## rock-salt KCl (001) surface, 12.4-Å-thick slab
DFT (LDA) results
ionization energy: 6.42 eV
lab value: KCl (Fm-3m): ionisation energy 8.6 eV (slow-electron absorption)

## Nb2AsP (Pc)
DFT (r2SCAN) results
volume: 16.8 Å³/atom

## SnSi5Ge6 (Pm)
DFT-PBEsol results
remark: doubtful: it includes the strain energy of another functional's geometry
energy of formation: 0.04 eV/atom

## SiO2, (0001) film, about 9 Å thick, with S for the outermost O
WC results
electron affinity: 4.27 eV

## Sn2Si3Ge11 (Pm)
DFT-PBEsol results
energy of mixing from Sn5Ge11 and Si5Ge11 in the Pm structure: 20.35 meV/atom

## NbV3Se8 (C2/m)
DFT (r2SCAN) results
mean distance from V to its 6 nearest neighbours: 2.523 Å

## K5Cl3Br2 (R-3m)
AM05 results
remark: doubtful: it includes the strain energy of another functional's geometry
energy of formation: -2.00 eV/atom

## Cd3SSe2 (R3)
DFT-PBE results
remark: doubtful: it includes the strain energy of another functional's geometry
energy of formation: -0.62 eV/atom

## InSbSeTe2 (R3m)
PET-OMat-S+D3(BJ) (machine-learned potential) results
lowest optical phonon at the zone centre (negative if imaginary): 22.50 cm⁻¹

## H6AlO4Cl (C2/c), neutral Cu in an interstitial position, 48 atoms per supercell, pure elements as reference
DFT (r2SCAN) results
remark: doubtful: it includes the strain energy of another functional's geometry
defect formation energy: 3.42 eV

## BaSrTi2O6 (Fm-3m)
DFT (r2SCAN) results
bulk modulus: 185 GPa

## Sn3Ge5S4Se4 (Pm), 2D sheet, 2L
GLLB-SC results
hole mass (harmonic mean over directions): 0.522 m_e

## AlSb (110) surface (F-43m), 17.4-Å-thick slab
r2SCAN+rVV10 results
computed smallest direct gap: 1.461 eV
lab value: bulk AlSb (F-43m): smallest direct gap 2.3 eV

## GeSi5N8 (Pm), neutral vacant N site (site 8 of 8), supercell size: 28 atoms
DFT-PBEsol results
remark: doubtful: the k-mesh, or the interpolation on it, may be too coarse
net spin moment of the cell: 0.458 μB

## sellaite (MgF2), In-for-Mg substitution, substitution level 1/8
DFT-PBEsol results
remark: doubtful: the moment doesn't fit the electron count, so bands are partly filled on this k-mesh
net spin moment of the cell: 0.624 μB
largest spin moment on one atom: 0.279 μB

## CoS2 (001) surface (Pa-3), 5.4-Å-thick slab
DFT-PBE results
largest spin moment on one atom: 0.800 μB